Calculated properties

formula, symmetry, system, theory, remark, result, observed
Hf5VC2N4, P3m1, "neutral N vacancy (site 3 of 4), 48-atom cell", r²SCAN, -, average outward breathing displacement of the defect's nearest neighbours 0.020 Å, -
TbNi2Ge2(100), "I4/mmm, no. 139", film 8.0 angstroms in thickness, GGA-PBEsol, -, magnetic moment per atom 1.19 Bohr magnetons per atom, -
Ni3Fe, "P4/mmm, no. 123", -, r²SCAN, -, V/N 10.8 Å³ per atom, Ni3Fe (Pm-3m): volume 11.14 Å³/atom (diffraction)
Zr2InN(001), "Cmcm, no. 63", film 9.2 angstroms in thickness, GGA-PBEsol, -, density of states within about 0.2 eV of the Fermi energy 0.568 states/eV per atom, -
Sc3AsS2, "C2/m, no. 12", -, HSE03, -, density of states within about 0.4 eV of the Fermi energy 0.382 states/eV per atom, -
WMo2VS8, "P3m1, no. 156", -, rVV10, -, a-axis length 3.214 Å; c-axis lattice parameter 24.66 Å, -
InGe6Te8, "R-3, no. 148", "two-dimensional structure, layer count 1", HSE06, doubtful: it includes the strain energy of another functional's geometry, E_f -0.01 eV per atom, -
GaAl2Sb3, Cc, "(010) surface, 13.0 Å film", HSE06, -, ionization potential 5.13 eV, -
MgVO3, Cmcm, -, GGA-PBEsol, -, computed VBM–CBM gap 0.90 eV, -
ZrCoZn, "P-62m, no. 189", -, MACE-MPA-0 (machine-learned potential), -, V/N 15.6 Å³ per atom, -
Zr2N2O, "I4/mmm, no. 139", -, HSE06, -, computed VBM–CBM gap 2.72 eV, -
LaAg5Zn7(100), "C2, no. 5", film 13.7 angstroms in thickness, SG4, -, density of states within about 0.2 eV of the Fermi energy 0.491 states/eV per atom, -
AgBi3S5, "C2/m, no. 12", "substitutional Cd impurity at the Bi site (site 1 of 3), 1-in-18 replacement", MS1, doubtful: it includes the strain energy of another functional's geometry, substitutional energy -0.07 eV, -
ScCoC2, -, "(100)-oriented slab, around 12 angstroms thick, outermost cobalt swapped out for iridium", HISS, -, computed VBM–CBM gap 0.00 eV, -
Hf3Ir3GaGe2, P-62m, -, HSE06, -, density of states within about 0.2 eV of the Fermi energy 0.279 states/eV per atom, -
Pb3SnS3Se, "R3m, no. 160", -, HISS+SOC, -, computed E_g^dir 0.259 eV, -
Cs2PbSbH(010), "P21/m, no. 11", film 11.6 angstroms in thickness, r²SCAN, -, surface energy per unit area 0.32 J/m2, -
LiNbO3-type magnesium titanate, "R3c, no. 161", -, HISS, -, m_e* 1.67 m_e, -
PtCu2Al, I-4m2, "(100) surface, 3.7 Å film", HISS, -, computed VBM–CBM gap 0.00 eV, -
Na2TiTeO6, R-3, "(11-20) surface, 10.8 Å film", HSE06, -, ionization potential 7.77 eV, -
NbSn3S8, "P2/m, no. 10", -, LDA, -, density of states within about 0.4 eV of the Fermi energy 0.226 states/eV per atom, -
Pd2Au3Sn2(100), "C2/m, no. 12", film 13.8 angstroms in thickness, r2SCAN+SOC, doubtful: it includes the strain energy of another functional's geometry, surface energy per unit area 0.92 J/m2, -
C15 TiCo2, Fd-3m, -, rSCAN, -, density of states within about 0.4 eV of the Fermi energy 1.321 states/eV per atom, -
Sc3Ru3Ge2Si(10-10), "P-62m, no. 189", film 6.0 angstroms in thickness, WC, doubtful: it includes the strain energy of another functional's geometry, surface energy per unit area 2.20 J/m2, -
RhPCl2, -, "substitutional Si impurity at the P site in a sheet, 1-in-9 replacement", HSE06, doubtful: the cell's symmetry or starting geometry may have kept it from a lower structure, ionization potential 7.23 eV, -
beta-gallium selenide, -, "substitutional C impurity at the Se site, 1-in-16 replacement", rVV10, -, substitutional energy 3.88 eV, -
SrMgSe2(10-10), "R-3m, no. 166", film 9.5 angstroms in thickness, TASK, "doubtful: the cells may differ in a second way, such as a distortion that only some of them made, so their differences needn't come from the stated change", EA 1.84 eV, -
cubic potassium copper fluoride, -, -, r²SCAN, -, a-axis length 3.999 Å, -
SrZn2Ge2, "P4/nmm, no. 129", -, GGA-PBEsol, -, V/N 19.7 Å³ per atom, -
Mg5Cu4Zn, P4/mmm, "(110) surface, 8.8 Å film", r²SCAN, -, mean distance to the closest neighbouring atom 2.646 Å; film thickness measured between the outermost atomic centers 7.545 Å; minimum nearest-neighbour distance 2.586 Å, -
Sc6CoNiIn4, "I4/mmm, no. 139", -, optB88-vdW, "doubtful: a missing or small moment may come from starting with too little spin, or none", highest spin magnetic moment among all atomic sites 0.000 μB, -
UW3N8, Pm-3m, -, TM, -, density of states within about 0.4 eV of the Fermi energy 0.575 states/eV per atom, -